Formula & Symmetry & Case & Method & Remark & Result & expt. \\
\hline
Ta3NbMo3Pt & Pmmm & - & MACE-MPA-0 (machine-learned potential) & - & S-wave velocity of the polycrystalline material 2.543 km s⁻¹; Debye temperature derived from elastic moduli 331.8 K & - \\
Sc$_{4}$Ag$_{4}$AlGa$_{3}$ & Imm2 & - & MACE-MPA-0 (machine-learned potential) & - & volume per atom 18.9 Å³ per atom & - \\
Rh$_{2}$PdZn$_{3}$ & P4/mmm & -0.5% biaxial strain in the (100) plane & HSE & - & volume per atom 13.6 Å³ per atom & - \\
CdI2-type hafnium diselenide & - & +1.5% biaxial strain in the (0001) plane & PET-OMat-S+D3(BJ) (machine-learned potential) & - & E(ε) − E(0) 4.815 meV per atom; average in-plane stress (tensile positive) 2.046 GPa & - \\
CdPt2In & Pmm2 & - & r²SCAN & - & E$_{f}$ -0.45 eV atom⁻¹ & - \\
VMo$_{4}$ & R$\bar{3}$m & - & GGA-PBEsol & - & volume per atom 14.8 Å³ per atom & - \\
K2AuBr2Cl2 & Cmmm & - & MS-PBEl & - & volume per atom 35.2 Å³ per atom & - \\
NiGeN$_{2}$ & P6$_{3}$/mmc & - & r²SCAN & - & calculated band gap 0.00 eV & - \\
K2CdZnF6 & Fm-3m & - & GGA-PBEsol & - & conduction-band effective mass 0.45 mₑ & - \\
Cs$_{3}$RbSe$_{2}$ & P$\bar{4}$m2 & - & r2SCAN+D3(BJ) & - & conduction-band effective mass 0.34 mₑ & - \\
HfZrTiSe$_{6}$ & P312 & at 2 GPa & BEEF-vdW & - & volume per atom 23.9 Å³ per atom & - \\
Nb2WSi6 & C222 & - & optB88-vdW & - & density of states within about 0.2 eV of the Fermi energy 0.309 states/eV per atom & - \\
tungsten dinitride & P$\bar{6}$m2 & +2.4% biaxial strain in the (10-10) plane & WC & - & volume per atom 9.8 Å³ per atom & unstrained WN2 (R-3m): volume = 13.18 Å³/atom (diffraction) \\
BaCu$_{2}$S$_{2}$ & I4$_{1}$/amd & -3% biaxial strain in the (001) plane, other dimensions held & HSE03 & - & calculated smallest direct gap 2.416 eV & unstrained BaCu2S2 (α, Pnma): band gap = 2.3 eV \\
thallium indium diselenide & R3m & - & GGA-PBEsol & - & volume per atom 26.2 Å³ per atom & TlInSe2 (I4/mcm): volume = 27.90 Å³/atom (diffraction) \\
Al$_{2}$AsSb & P$\bar{4}$m2 & - & r²SCAN & - & volume per atom 26.1 Å³ per atom & - \\
HfMn$_{2}$O$_{6}$ & P$\bar{3}$1m & - & HSE & not the ground state & magnetization M 0.67 μ_B/atom & - \\
Ti$_{3}$Mo$_{2}$Pt & P4/mmm & - & optPBE-vdW & - & K$_{0}$ 178 GPa & - \\
NaIn3 & I4/mmm & - & HSE & - & minimum optical phonon frequency ω$_{min}$ at the Γ point (imaginary modes negative) 69.86 cm-1 & - \\
K$_{2}$BaSnI$_{6}$ & R3 & - & r2SCAN+D3(BJ)+SOC & doubtful: it includes the strain energy of another functional's geometry & E$_{f}$ -1.63 eV atom⁻¹ & - \\
Y2ScCu & P4mm & - & HSEsol & - & calculated band gap 0.00 eV & - \\
HgCd2S2Se & R3m & - & LDA & - & c$_{44}$ 14.16 GPa; Poisson's ratio (Voigt–Reuss–Hill average) 0.377; longitudinal wave speed c$_{L}$ in a polycrystal 3.683 km s⁻¹; S-wave velocity of the polycrystalline material 1.635 km s⁻¹; Debye temperature derived from elastic moduli 186.4 K & - \\
MgCd$_{3}$S$_{4}$ & R3m & -1.5% biaxial strain in the (10-10) plane & PET-OMAD-S (machine-learned potential) & without LO-TO splitting & ω$_{max}$(Γ) 367 cm-1 & - \\
SrZnSn & P6$_{3}$/mmc & - & LDA & doubtful: it includes the strain energy of another functional's geometry & E$_{f}$ -0.55 eV atom⁻¹ & - \\